CaIrGaSn intermetallic in Cmc21, under 1 GPa pressure by HSE12s+SOC -> calculated band gap 0.00 eV
KYIn2Cl6 (potassium yttrium indium chloride) in R3, ordered R3 structure with 40% unlike-atom pairs by optB86b-vdW (remark: doubtful: a label or description may not fit the structure that was computed) -> calculated band gap 3.18 eV
Ge2Te5 in C2/m by HSE06 -> calculated band gap 0.72 eV
kesterite Cu2ZnGeS4, uniaxially strained by -3% along [110] by HSE06 -> calculated band gap 1.96 eV; vs lab value: unstrained Cu2ZnGeS4 (I-4): band gap 2.25 eV (single crystal, spectroscopic ellipsometry at room temperature)
MnCo2Ni intermetallic in I-4m2 by PBEsol -> calculated band gap 0.00 eV
IrSeSO8 in Cm by rev-vdW-DF2 -> calculated band gap 0.00 eV
Ba2La2O5 (barium lanthanum oxide) in P4/mmm, with the lattice vectors of Ba2Y2O5 by DSH -> calculated band gap 4.10 eV
BeCdZnSe3 (beryllium cadmium zinc selenide) in Imm2 by M06-SX -> calculated band gap 2.68 eV
C2H6Zn in P21/c, with the lattice vectors of C2H6Hg by HSE06+D3(BJ) -> calculated band gap 5.37 eV
La6GePb2 in Amm2 by vdW-DF3-opt2 -> calculated band gap 0.00 eV
wurtz-stannite MgCu2SiSe4 by MN12-SX -> calculated band gap 2.24 eV
ordered GaTe0.25Se0.75 in Cm by B1WC -> calculated band gap 1.65 eV
beta-SnSe in Cmcm, at 0.5 GPa by HSE06 -> calculated band gap 0.44 eV; vs lab value: SnSe (orthorhombic, Pnma) at ambient pressure: band gap 0.9 eV
CuAl5 intermetallic in P-3m1 by HSE06 -> calculated band gap 0.00 eV
CaBAsO5 in P3121 by HSE06 -> calculated band gap 5.26 eV
KRbCd2Ir2Cl12 in C2, -1% uniaxial strain along [100] by r²SCANh -> calculated band gap 3.44 eV
Nb5Cd in Cmmm by r2SCAN -> calculated band gap 0.00 eV
HfTiPt2Cu2In2 in I-4, with the lattice vectors of HfTiNi2Cu2In2 by PBEsol -> calculated band gap 0.00 eV
C16H28N2O2Zn in C2 by DSH -> calculated band gap 5.80 eV
PdPtAu7 intermetallic in P-31m by r2SCAN -> calculated band gap 0.00 eV
CsCrSe2 (cesium chromium selenide) in R-3m by LDA (VWN) -> calculated band gap 0.65 eV
Mg3BN3 in P4/mmm, (001) plane strained biaxially by +1% by HSE12s -> calculated band gap 1.26 eV
CaV2O6 (calcium vanadium oxide) in C2/m, (001) plane strained biaxially by -1.2% by DD-r²SCANH -> calculated band gap 5.42 eV
Ni2Cu7 intermetallic in Immm by optPBE-vdW -> calculated band gap 0.00 eV